First-principles data

PBEsol predicts that the Ti-Ir-Rh-Pt compound Ti2Ir2Rh3Pt (space group No. 69) has a speed of sound (longitudinal, polycrystalline) of 5.926 km/s, a shear sound speed (polycrystalline) of 3.419 km/s and a Debye temperature ΘD from the average sound velocity of 469.2 K.
r2SCAN predicts that the Zn-Cd compound ZnCd2 (space group No. 225) (at the lattice parameters of ZnSn2) (remark: doubtful: two programs disagree under PBEsol) has a room-temperature resistivity of 14 μΩ·cm.
HSEsol predicts that Al3NAs2 (space group No. 119) (under 4 GPa pressure) has a computed minimum direct band gap of 1.044 eV.
PBEsol gives FeCu3C6N6 (space group No. 162) a formation energy per atom of 0.3 eV per atom.
LDA predicts that the Zr-W-In compound Zr2WIn (space group No. 123) has a V/N of 19 Å^3/atom.
evGW0@PBEsol predicts that delafossite AgAlO2 (space group No. 166) ((10-10) in-plane biaxial strain of -0.75%) has a computed minimum direct band gap of 3.676 eV.
PBEsol predicts that the Mn-Pb compound Mn3Pb (space group No. 194) has a formation energy per atom of 0.4 eV per atom.
PBEsol predicts that the cesium rhodium sulfide CsRhS2 (space group No. 166) has a formation energy per atom of -0.8 eV per atom.
HSE06 gives In2GeS (space group No. 122) (remark: doubtful) a hole eff. mass (directional harmonic avg.) of 0.151 m0.
HSE06 gives the V-Rh-Sn compound VRhSn (space group No. 216) (at the lattice parameters of TaRhSn) a computed E_gap of 1.3 eV.
SevenNet-l3i5 (machine-learned potential) gives the calcium lanthanum nickel silicide CaLaNi2Si4 (space group No. 38) ((100) in-plane biaxial strain of +2%) a V/N of 18 Å^3/atom.
rigid-ion Morse (force field) gives the copper oxide Cu2O (space group No. 224) ((111) in-plane biaxial strain of +3%) a strain-induced change in total energy of 8.625 meV atom⁻¹ and a ⟨σ∥⟩ (tension positive) of 3.901 GPa.
PET-OMat-S (machine-learned potential) predicts that In2AlAsSb2 (space group No. 119) has a V/N of 32 Å^3/atom.
HSE06 gives the La-Ir-Cu-Zn compound LaIrCuZn (space group No. 160) a computed E_gap of 0.0 eV.
PBEsol gives Al4P3As (space group No. 121) (ε_[001] = +1.2%, uniaxial) a V/N of 21 Å^3/atom.
HSE06 gives Ba2BO3Br (space group No. 150) a computed E_gap of 4.1 eV.
LDA gives AuGeAs (space group No. 160) an electron effective mass m* of 0.16 m0.
MS2 predicts that TiCu4Al (space group Cmmm) (remark: doubtful: it includes the strain energy of another functional's geometry) has a formation energy per atom of -0.2 eV per atom.
r2SCAN predicts that Al4PAsSb2 (space group No. 25) has a computed E_gap of 1.3 eV.
r2SCAN gives the tin iridium fluoride SnIrF6 (space group No. 148) an elastic constant C33 of 64.03 GPa, an elastic constant C44 of 30.61 GPa, a νH of 0.272, a speed of sound (longitudinal, polycrystalline) of 2.850 km/s, a shear sound speed (polycrystalline) of 1.594 km/s and a Debye temperature ΘD from the average sound velocity of 218.9 K.
r2SCAN gives Ta2Ti2GeSi (space group P4mm) a V/N of 16 Å^3/atom.
PBEsol gives beta-ThCl4 a formation energy per atom of -2.2 eV per atom. Experiment gives it a formation enthalpy of -1186.2 kJ/mol (298 K).
r2SCAN gives the Hf-Zn-In compound Hf3Zn2In (space group No. 123) (ε_[001] = -0.5%, uniaxial) a DOS within ~0.2 eV of EF of 0.741 states/eV per atom, a strain-induced change in total energy of 0.178 meV atom⁻¹ and a uniaxial stress (tension positive) of -0.322 GPa.
HSE06 gives orthorhombic InVO4 a computed E_gap of 4.7 eV.
r2SCAN gives the Ta-Nb-W-Ru compound Ta2NbWRu2 (space group No. 65) (under 15 GPa pressure) a lattice parameter a of 4.392 Å, a b of 13.31 Å, a unit-cell parameter c of 3.131 Å, a calculated density of 15.25 g/cm³, an average nearest-neighbor distance of 2.695 Å and a shortest bond length from Ta to its first coordination sphere of 2.694 Å.
PET-OMat-S+D3(BJ) (machine-learned potential) gives Ba4SeSH4 (space group Cmmm) a shear sound speed (polycrystalline) of 1.807 km/s and a Debye temperature ΘD from the average sound velocity of 210.9 K.
LDA predicts that the zirconium nickel boride ZrNi2B2 (space group No. 139) has a DOS within ~0.4 eV of EF of 0.580 states/eV per atom.
LDA predicts that the Ni-Al compound NiAl (space group No. 59) has a DOS within ~0.2 eV of EF of 0.557 states/eV per atom and a mean Fermi velocity ⟨vF⟩ of 4.586 10⁵ m/s.
revTPSS gives the barium silicide BaSi2 (space group No. 191) (ε_[11-20] = -0.5%, uniaxial) a V/N of 24 Å^3/atom. In the lab, unstrained BaSi2 (P6/mmm) shows a volume of 26.87 Å³/atom (diffraction).
HSE06 gives CdB2GeO6 (space group No. 148) a computed minimum direct band gap of 5.815 eV.
HSEsol gives the zirconium titanium telluride ZrTiTe4 (space group No. 10) a computed E_gap of 0.0 eV.
PBEsol gives Ag2Al2S3Te (space group No. 5) an electron effective mass m* of 0.19 m0.